PET-OMat-S (machine-learned potential) predicts that Zr2TaMoC4 in C2/m has a wavenumber of the lowest-lying optical phonon at the Brillouin zone centre (negative if imaginary) of 115.8 1/cm. r2SCAN predicts that Hf3ZrO8 in I-42m has a unit-cell parameter a of 5.067 Å, a lattice parameter c of 10.42 Å, a theoretical density of 9.370 g/cm3 and an average nearest-neighbor distance ⟨dNN⟩ of 2.060 Å. GFN1-xTB (tight binding) gives a sheet of PtS2 (+4.8% biaxial strain in its plane) an E_strain of 39.59 meV per atom and a mean in-plane 2D stress (positive = tensile) of 3.293 N/m. PET-MAD-S 1.6 (machine-learned potential) gives titanium nitride (TiN) a volume of 10 Å³/atom. In experiments on TiN (Fm-3m), the volume is 9.51 Å³/atom (diffraction). PBEsol predicts that Nb6AlIn in Pm-3 has a theoretical density of 8.269 g/cm3, an average nearest-neighbor distance ⟨dNN⟩ of 2.608 Å, a unit-cell parameter a of 5.198 Å and an average nearest-neighbor distance at the 12-coordinate Al site of 2.886 Å. PBE predicts that HfNbRu2O8 in C2/m has a ΔEf of -2.0 eV/atom. PBE gives MnCoNi2 in Pmmm a volume of 11 Å³/atom. PBE predicts that Zr2NiZnAl2 in C2/m (-3% biaxial strain in the (001) plane) has an electronic density of states near the Fermi level (within about 0.2 eV) of 0.639 states/eV per atom, an E_strain of 21.27 meV per atom and a half-trace of the in-plane stress tensor (compression negative) of -7.343 GPa. rigid-ion Morse (force field) gives GeSiO4 in F-43m (at 5 GPa) a volume of 18 Å³/atom. PBE gives CsCl-type AgLa in Pm-3m a volume of 28 Å³/atom. When it is measured, the volume is 26.58 Å³/atom (diffraction). GFN1-xTB (tight binding) gives indium nitride (InN) an incompressibility of 77 GPa. Experimentally, it has a bulk modulus of 140 GPa (wurtzite, X-ray). GFN1-xTB (tight binding) predicts that 2H-tungsten diselenide (at 2 GPa) has a calculated minimum direct energy gap of 2.033 eV. Measurements on WSe2 (P63/mmc) at ambient pressure find a smallest direct gap of 1.69 eV (0 K, reflectance of the A exciton). GFN1-xTB (tight binding) gives 4H-Si in P63/mmc (remark: without LO-TO splitting) a highest phonon wavenumber at q = 0 (without LO–TO splitting) of 440 1/cm. When Si (diamond cubic, Fd-3m) is measured, the highest zone-centre phonon is 520 cm⁻¹ (single crystal, micro-Raman). GLLB-SC predicts that HgZnS2 in P6_3mc (at 4.5 GPa) has a me* of 0.13 m₀. PBE predicts that an atomically thin sheet of GeSc2SeTe3 (+1% biaxial strain in its plane) (remark: doubtful) has a workfunction of 4.6 eV. PBEsol predicts that Sn6C5Ge in R3 has a ΔEf of 0.8 eV/atom. PBE predicts that hcp rhodium in P6_3/mmc (remark: doubtful) has an average electron speed at the Fermi level of 3.665 10⁵ m/s. PBE predicts that NbZr2CN2 in P3m1 (at 6 GPa) has a unit-cell parameter a of 3.212 Å, a lattice parameter c of 7.822 Å, a theoretical density of 7.495 g/cm3, an average nearest-neighbor distance ⟨dNN⟩ of 2.247 Å and an average nearest-neighbor distance at the 6-coordinate Nb site of 2.242 Å. PBEsol+D3(BJ)-ATM gives indium arsenide (InAs) (+2.25% biaxial strain in the (110) plane, other dimensions held) (remark: without LO-TO splitting) a highest phonon wavenumber at q = 0 (without LO–TO splitting) of 205 1/cm. In experiments on unstrained InAs (F-43m), the highest zone-centre phonon is 215 cm⁻¹ (polycrystal, far-infrared reflectivity). r2SCAN gives Zr5TaC4 in P3m1 (at 1.5 GPa) a volume of 15 Å³/atom. PBEsol predicts that LiMg2Ag in Fm-3m (+0.75% uniaxial strain along [111]) has an electronic density of states near the Fermi level (within about 0.2 eV) of 0.334 states/eV per atom, an average electron speed at the Fermi level of 10.49 10⁵ m/s, an E_strain of 0.268 meV per atom and a uniaxial normal stress (compression negative) of 0.660 GPa. PET-MAD-S 1.6 (machine-learned potential) predicts that ZrTa3Si4 in Pm has a Voigt–Reuss–Hill shear modulus of 108.8 GPa, a VRH Young's modulus of 273.2 GPa, a VRH Poisson's ratio of 0.256, an isotropic aggregate VP of 5.771 km/s, an isotropic aggregate VS of 3.307 km/s and a Debye temperature from elastic wave velocities of 438.0 K. LDA predicts that Si3C in P-4m2 (+3.6% biaxial strain in the (001) plane) has a wavenumber of the lowest-lying optical phonon at the Brillouin zone centre (negative if imaginary) of 194.2 1/cm. PBE gives LiNbO3-type magnesium metasilicate (+2.4% biaxial strain in the (0001) plane, other dimensions held) (remark: without LO-TO splitting) a highest phonon wavenumber at q = 0 (without LO–TO splitting) of 761 1/cm. In the lab, unstrained MgSiO3 (R-3) shows a highest zone-centre phonon of 802 cm⁻¹ (powder, 293 K, Raman spectroscopy).